Computed values

| crystal | space group | case | functional | result | lab value |
|---|---|---|---|---|---|
| CsCu3S2 | P-3m1 | temperature: 900, bands: hse06, carriers: holes, doping: 19 | strained cells' levels (r2SCAN, without spin-orbit coupling) | hole deformation potential 1.0 eV | - |
| AgZnIn4 | I422 | - | r²SCAN | formation energy 0.0 eV per atom | - |
| SnSb2 | Cmmm | (100) slab | r2SCAN+rVV10 | workfunction 4.6 eV | - |
| OsTc3N2 | P-6m2 | - | r²SCAN | ρ 12.71 g cm⁻³; E_coh per atom 6.11 eV per atom; N(EF) 0.611 per eV per atom | - |
| LiCuO2 | C2/m | - | r2SCAN+U | bulk modulus 92 GPa | - |
| CaBi6S4 | P-3m1 | - | Meep, on r2SCAN | 365 nm extinction ratio as a wire-grid polarizer 50.8 dB; TM transmittance of the wire-grid polarizer at 365 nm 60 % | - |
| Cs4MgBi2 | P2_1/c | - | r2SCAN, Reuss's bound at 300 K | r2SCAN Reuss-averaged bulk modulus at 300 K 8.4 GPa | - |
| ZnGeN2 | Pmc2_1 | - | r²SCAN | average volume per atom 11 A^3/atom | ZnGeN2 (Pna21): volume 11.40 Å³/atom (diffraction) |